Calculated properties

| Compound | Space group | Case | Functional | Remark | Result | experiment |
|---|---|---|---|---|---|---|
| CaIrSi3 | I4mm, #107 | - | GGA-PBEsol | - | formation energy from the elements -0.7 eV atom⁻¹ | - |
| Al4As2PSb | I-4 | - | GGA-PBEsol | - | elastic tensor component C13 52.81 GPa; elastic tensor component C33 103.2 GPa; elastic tensor component C44 48.56 GPa; ν_VRH 0.272; Vickers hardness (empirical model) 5.680 GPa; vL (polycrystal) 5.769 km s⁻¹ | - |
| AgBF4 | Cmcm | - | r2SCAN meta-GGA | - | average volume per atom 13 A^3/atom | AgBF4 (Pnma): volume = 12.09 Å³/atom (diffraction) |
| 2H-CuAlO2 | P63/mmc | -2% biaxial strain in the (11-20) plane | r2SCAN meta-GGA | without LO-TO splitting | highest Γ-point phonon frequency 895 cm-1 | unstrained CuAlO2 (delafossite, R-3m): highest zone-centre phonon = 767 cm⁻¹ (powder, Raman spectroscopy) |
| CuAgHgSnS4 | I-4 | - | HSE06 hybrid DFT | - | electron effective mass 0.12 m_0 | - |
| Ca2HfVSb4 | P2/m, #10 | - | r2SCAN meta-GGA | - | avg. NN distance at the V site (6 neighbors) 2.826 Å | - |
| KAsF4 | C2 | +0.75% biaxial strain in the (001) plane | r²SCAN+D3(BJ)-ATM | - | static relative permittivity 6 | - |
| In2Ga3N4Sb | R3m, #160 | - | PET-MAD-S 1.6 (machine-learned potential) | - | bulk modulus B0 72 GPa | - |
| Heusler VFe2Al | - | - | GGA-PBEsol | - | bulk modulus B0 240 GPa | - |
| InAl2NP2 | Imm2, #44 | P = 8 GPa | r2SCAN meta-GGA | without LO-TO splitting | highest Γ-point phonon frequency 779 cm-1 | - |
| TiZr2Pt | Ama2, #40 | in the unit cell of TiNb2Pt | r²SCAN+SOC | - | average DOS within approximately ±0.2 eV of the Fermi level 0.960 states/eV per atom | - |
| CdI2-type HfS2 | - | P = 4 GPa | r²SCAN+D3(BJ) | without LO-TO splitting | highest Γ-point phonon frequency 358 cm-1 | HfS2 (1T, P-3m1) at ambient pressure: highest zone-centre phonon = 337.4 cm⁻¹ (single crystal, 300 K, Raman scattering) |
| Cs2ThBr2I4 | C2/m, #12 | - | GGA-PBEsol | - | computed min. direct gap 3.212 eV | - |
| GaAlN2 | P4/nmm | at 2 GPa | HSE06 hybrid DFT | - | computed band-gap energy 3.5 eV | - |
| InGa4As5 | I-4 | on the lattice of InGa4P5 | HSE06 hybrid DFT | - | computed band-gap energy 1.9 eV | Ga0.8In0.2As (alloy, F-43m): band gap = 1.13 eV (film, 300 K, direct, epitaxial single crystal on (100) GaAs, n = 1e17 to 1e18 cm-3, electroreflectance) |
| Zr2Sn3S4Se6 | P3m1, #156 | - | r²SCAN+D3(BJ) | - | lowest optical phonon frequency at Γ (imaginary shown as negative) 13.19 cm-1 | - |